DFT (PBEsol) gives monoclinic Ag2Sc2S3Se (#5) (+2% biaxial strain in the (001) plane) (remark: without LO-TO splitting) a top optical phonon of 347 cm⁻¹.
rVV10 gives ZnIn2GeO6 (P-3m1) (remark: without LO-TO splitting) a top optical phonon of 623 cm⁻¹.
rev-vdW-DF2 predicts that tetragonal AgCuAl2Se4 (#82) (remark: without LO-TO splitting) has a top optical phonon of 351 cm⁻¹.
r2SCAN meta-GGA predicts that trigonal OsPt2 (#164) (remark: without LO-TO splitting) has a top optical phonon of 175 cm⁻¹.
r2SCAN meta-GGA gives cubic MgZrPtAg (#216) (remark: without LO-TO splitting) a top optical phonon of 253 cm⁻¹.
DFT-LDA gives rhombohedral CaAgSeBr (#166) (remark: without LO-TO splitting) a top optical phonon of 248 cm⁻¹.
DFT-LDA gives tetragonal BeAuVO4 (#82) (on the lattice of BeAgVO4) (remark: without LO-TO splitting) a top optical phonon of 866 cm⁻¹.
DFT (PBEsol) predicts that tetragonal In4Sn2TeS (#82) (remark: without LO-TO splitting) has a top optical phonon of 215 cm⁻¹.
PET-OMat-S (machine-learned potential) gives trigonal Ta4CSb2P (#164) (remark: without LO-TO splitting) a top optical phonon of 535 cm⁻¹.
PET-MAD-S 1.6 (machine-learned potential) gives tetragonal Ba2Al4Si3Ge (#115) (remark: without LO-TO splitting) a top optical phonon of 319 cm⁻¹.
r2SCAN meta-GGA predicts that ZnTe (F-43m) (+3% shear strain between [110] and [001]) (remark: without LO-TO splitting) has a top optical phonon of 179 cm⁻¹. When unstrained ZnTe (zinc blende, F-43m) is measured, the highest zone-centre phonon is 177 cm⁻¹ (single crystal, 300 K, off-resonance Raman).
r2SCAN meta-GGA predicts that trigonal Al2NP (#156) (remark: without LO-TO splitting) has a top optical phonon of 665 cm⁻¹.
HSE06 hybrid DFT gives orthorhombic Ta5Ru (#65) (remark: without LO-TO splitting) a top optical phonon of 204 cm⁻¹.
GFN1-xTB (tight binding) gives trigonal GeSi5C5Sn (#156) (at 10 GPa) (remark: without LO-TO splitting) a top optical phonon of 894 cm⁻¹.
DFT (PBEsol) gives monoclinic In2SSe2 (#8) (remark: without LO-TO splitting) a top optical phonon of 287 cm⁻¹.
rVV10 gives monoclinic BiSbAlS4Br (#8) (-1.6% biaxial strain in the (001) plane) (remark: without LO-TO splitting) a top optical phonon of 328 cm⁻¹.